Simulation summary

According to rev-vdW-DF2, Bi2O3 (space group Fd-3m, no. 227) has a calculated smallest direct gap of 2.463 eV. When Bi2O3 (β, tetragonal, P-421c) is measured, the band gap is 2.58 eV.

According to GLLB-SC, parascandolaite (MgKF3) (+1.5% uniaxial strain along [110]) has a calculated smallest direct gap of 13.14 eV.

According to PET-OMAD-S (machine-learned potential), Si7Ge (space group P-43m) has a volume of 20.3 Å³/atom.

According to PBE, monoclinic BiBaO3 (space group C2/m, no. 12) (remark: doubtful: the gap is so narrow that the bands may be crossed or inverted) has a calculated band gap of 0.02 eV.

According to vdW-DF-cx, alpha-PbF2 (+2.4% biaxial strain in the (001) plane) has a volume of 16.5 Å³/atom. In the lab, unstrained PbF2 (Pnma) shows a volume of 15.91 Å³/atom (diffraction).

At the r2SCAN level, Ta2CuAl (space group Pmmm) (remark: doubtful) shows a mean Fermi velocity of 4.076 10⁵ m/s.

At the PBEsol level, Mo5Nb (space group Cmmm, no. 65) (-1% biaxial strain in the (001) plane) shows a density of states within about 0.2 eV of the Fermi level of 0.556 states/eV per atom, an energy relative to the unstrained cell of 4.670 meV/atom and a mean in-plane stress, positive in tension of -4.391 GPa.

According to PBE, Ge2Sb2Te5 (space group Cm, no. 8) has a formation energy of -0.07 eV/atom. Measurements on Ge2Sb2Te5 (layered tetradymite-like, P-3m1) find a formation enthalpy of -96.16 kJ/mol (298 K, silver-saturated, extrapolated from 455-505 K, EMF of galvanic cells).

At the PBE level, MoCrO6 (space group P4/mmm, no. 123) shows a density of states within about 0.2 eV of the Fermi level of 0.482 states/eV per atom, a spin polarisation near the Fermi level of -29.45 % and a largest spin moment on one atom of 0.138 μB.

At the PET-MAD-S 1.6 (machine-learned potential) level, Bi2Sr2O4BrCl (space group Amm2, no. 38) (-2.25% biaxial strain in the (001) plane) shows an energy relative to the unstrained cell of 8.966 meV/atom and a mean in-plane stress, positive in tension of -3.152 GPa.

According to MACE-MPA-0 (machine-learned potential), Ta3Zr2C5 (space group R-3m, no. 166) (-1.2% biaxial strain in the (0001) plane) has an energy relative to the unstrained cell of 6.870 meV/atom and a mean in-plane stress, positive in tension of -7.806 GPa.

At the PBE level, Ni6NbTa (space group P4/mmm, no. 123) shows a density of states within about 0.2 eV of the Fermi level of 1.605 states/eV per atom, a spin polarisation near the Fermi level of 31.96 % and a largest spin moment on one atom of 0.315 μB.